Formula, Symmetry, Case, observed, Functional, Remark, Result
CsI, "P6_3/mmc, no. 194", -, CsI (Pm-3m): volume = 47.62 Å³/atom (diffraction), DFT (PBEsol), -, V/N 55.8 Å3/atom
MoMnAl, "I4mm, no. 107", -, -, HISS, -, bulk modulus 213 GPa
Sn2GeSSe5, P3m1, +1.8% shear strain between [11-20] and [1-100], -, DFT (LDA), -, computed VBM–CBM gap 0.00 eV
Cd3In3Bi3SeS2, "Cm, no. 8", -, -, PET-OMat-S (machine-learned potential), without LO-TO splitting, highest Γ-point phonon frequency 244 cm^-1
LuYInGa, "P4mm, no. 99", -, -, hybrid DFT (HSE06), doubtful, density of states N(E) averaged over approximately EF ± 0.2 eV 0.362 states/eV per atom; mean carrier speed at the Fermi energy 6.371 10⁵ m/s
orthorhombic ZnSiN2, Pna21, +5.4% shear strain between [001] and [100], -, MS1, doubtful: the cell may not be fully relaxed, computed lowest direct bandgap 3.885 eV
SrZrN2, "P4/nmm, no. 129", -, -, evGW0@r2SCAN, -, computed VBM–CBM gap 2.40 eV
Au3SF2, "Immm, no. 71", +0.8% [100] uniaxial strain, -, r2SCAN+D3(BJ), -, maximum first-shell bond length around sulfur 2.444 angstrom; avg. transverse strain εT -0.324 %
wurtzite ZnS, -, under +4.5% shear between [1-100] and [0001], -, Stillinger-Weber (force field), -, E(ε) − E(0) 2.721 meV atom⁻¹; σ_shear 1.037 GPa
ScRhFeCd, F-43m, -, -, r2SCAN+rVV10, -, net magnetic moment μ 0.60 μB per atom
LaSeO3F, P-1, -1.5% uniaxial strain along [001], -, SevenNet-0 (machine-learned potential), -, E(ε) − E(0) 1.760 meV atom⁻¹; uniaxial stress (tension positive) -1.929 GPa
VNi, "P2_1/m, no. 11", -0.8% [010] uniaxial strain, -, hybrid DFT (HSE06), -, V/N 11.5 Å3/atom
Ca2Pt3Au3Al4, Cmmm, -, -, PET-OMAD-S (machine-learned potential), -, V/N 18.2 Å3/atom
Cr6S, "P-31m, no. 162", -, -, PET-MAD-S 1.6 (machine-learned potential), -, Voigt–Reuss–Hill shear modulus 26.44 GPa; E_VRH 76.07 GPa; elastic stiffness constant C11 240.7 GPa; elastic stiffness constant C12 231.1 GPa; elastic stiffness constant C13 155.2 GPa; elastic stiffness constant C33 292.8 GPa
YPd7, Fm-3m, -, -, DFT (r2SCAN), -, computed VBM–CBM gap 0.00 eV
C3S2, "Cmce, no. 64", under 1 GPa, -, HSE06+D3, -, computed VBM–CBM gap 2.49 eV
SrIr2In2, "I4/mmm, no. 139", -, -, MS-B86bl, -, density of states N(E) averaged over approximately EF ± 0.2 eV 0.462 states/eV per atom
In2BP3, "I-4m2, no. 119", "(001) plane strained biaxially by -3.6%, remaining dimensions unchanged", -, DFT (PBEsol), -, E(ε) − E(0) 32.38 meV atom⁻¹; half-trace of the in-plane stress tensor (compression negative) -7.619 GPa
Cu2ZnI4, "I-42m, no. 121", -, "Cu2ZnI4 (I-42m): band gap = 3.1 eV (film, optical absorption)", r2SCAN+D3(BJ)-ATM, -, computed VBM–CBM gap 2.17 eV
Pb2Ge2STe3, "R3m, no. 160", +1.2% equibiaxial strain in (0001), -, DFT (PBEsol), -, computed VBM–CBM gap 0.55 eV
Ta5Ru3, "Cmmm, no. 65", -, -, PET-OMat-S (machine-learned potential), -, Voigt–Reuss–Hill shear modulus 90.79 GPa; E_VRH 241.0 GPa; Hill-averaged Poisson ratio 0.327; polycrystalline longitudinal elastic wave velocity vl 4.812 km s⁻¹; transverse sound velocity vt of the polycrystalline aggregate 2.439 km s⁻¹; ΘD (elastic) 320.2 K
MgSc2Ru, P4/mmm, -, -, DFT (PBEsol), -, frequency of the lowest Γ-point optical mode (negative values denote imaginary frequencies) 134.9 cm^-1
Sr3GeO, "Imma, no. 74", -, -, DFT (r2SCAN), -, heat of formation -1.60 eV atom⁻¹
Cd3PbTe4, "Pmm2, no. 25", -, -, hybrid DFT (HSE06), -, frequency of the lowest Γ-point optical mode (negative values denote imaginary frequencies) 19.59 cm^-1
Al4P3As, "P3m1, no. 156", -, -, DFT (PBEsol), -, frequency of the lowest Γ-point optical mode (negative values denote imaginary frequencies) 65.74 cm^-1; ⟨ε∞⟩ 8.688; directionally averaged long-wavelength refractive index 2.947
Cs2BaSn2Te4, "C2/m, no. 12", -, -, DFT (PBEsol), without LO-TO splitting, highest Γ-point phonon frequency 159 cm^-1
TiPt2In, "Fm-3m, no. 225", -, -, DFT (r2SCAN), -, calculated density 13.73 g cm⁻³; mean nearest-neighbour distance 2.790 angstrom; unit cell dimension a 6.442 angstrom; mean distance d_avg of the 8 nearest atoms from the Pt site 2.790 angstrom
Cs2MgZnSTe2, Cm, -, -, PET-OMAD-S (machine-learned potential), -, V/N 34.0 Å3/atom
CaAgP, "P6_3/mmc, no. 194", -, -, MACE-MPA-0 (machine-learned potential), without LO-TO splitting, highest Γ-point phonon frequency 244 cm^-1
Zn2ScAl3O8, R-3m, -, -, DFT (r2SCAN), -, mh* (harmonic average over directions) 1.331 m_0
MgV2O6, C2/m, at 4 GPa, -, DD-r2SCANH, -, computed lowest direct bandgap 4.299 eV
InGaSe3, Cc, -, -, DFT (r2SCAN), -, electron effective mass m* 0.17 m_0